DFT results

When In4ScAlN6 (#156) is calculated with PBEsol, the lattice parameter a is 3.456 Å, the lattice parameter c is 16.72 Å, the crystallographic density Dx is 5.909 g cm⁻³, the mean nearest-neighbour distance is 2.070 Å, the minimum first-shell distance around In is 2.127 Å and the longest In bond length in the first coordination shell is 2.189 Å.
When MgMn2Se4 (Fd-3m) is calculated with LDA, the maximum spin magnetic moment on a single atom is 2.103 μ_B.
We ran GLLB-SC on WMoSe3Te (P3m1) (-1.5% uniaxial strain along [11-20]) and found that its calculated lowest direct band-gap energy E_dir is 1.256 eV.
When VH (#225) (on the lattice of NiH) is calculated with MACE-MPA-0 (machine-learned potential), the Voigt–Reuss–Hill shear modulus is 79.31 GPa, the Hill-averaged Young's modulus is 221.9 GPa, the elastic stiffness constant C11 is 433.6 GPa, the elastic stiffness constant C12 is 334.1 GPa, the elastic stiffness constant C44 is 108.4 GPa and the Poisson's ratio (Voigt–Reuss–Hill average) is 0.399.
When Ni2AlFe (#123) (on the lattice of Ni2MnFe) is calculated with PBE, the density of states within about 0.2 eV of the Fermi energy is 0.749 states/eV per atom, the average electron speed at the Fermi level is 3.324 10⁵ m/s, the degree of spin polarisation around EF is -44.75 % and the maximum spin magnetic moment on a single atom is 2.757 μ_B.
We ran HSE06@PBE on LiBaLaHf3O9 (#156) and found that its calculated lowest direct band-gap energy E_dir is 5.940 eV.
When Pb2HfTiO6 (#123) is calculated with PBE (remark: doubtful), the effective mass of electrons is 0.79 m₀.
We ran PBEsol on In5AlP6 (Cm) (-1.5% uniaxial strain along [001]) and found that its hole effective mass (harmonic mean over directions) is 0.194 m₀, its elastic strain energy is 1.023 meV/atom and its uniaxial normal stress (compression negative) is -0.868 GPa.
We ran MACE-MPA-0 (machine-learned potential) on rocksalt HfN and found that its volume per atom is 11.6 A^3/atom. In experiments on HfN (Fm-3m), the volume is 11.53 Å³/atom (diffraction).
We ran PBE on MnTe (#194) and found that its density of states within about 0.2 eV of the Fermi energy is 1.172 states/eV per atom, its average electron speed at the Fermi level is 2.392 10⁵ m/s, its degree of spin polarisation around EF is -39.90 % and its maximum spin magnetic moment on a single atom is 2.044 μ_B. Experiment gives MnTe (NiAs type, P63/mmc) an ordered moment of 5 μB (for Mn).
When Ta2WPtSi4 (#6) is calculated with PBE, the lattice parameter a is 4.745 Å, the b lattice parameter is 4.181 Å, the lattice parameter c is 6.198 Å, the crystallographic density Dx is 11.67 g cm⁻³, the mean nearest-neighbour distance is 2.503 Å and the β (conventional cell) is 99.17 degrees.
When Eu3Ga (#225) is calculated with SevenNet-l3i5 (machine-learned potential) (remark: without LO-TO splitting), the ω_max(Γ) is 76 1/cm.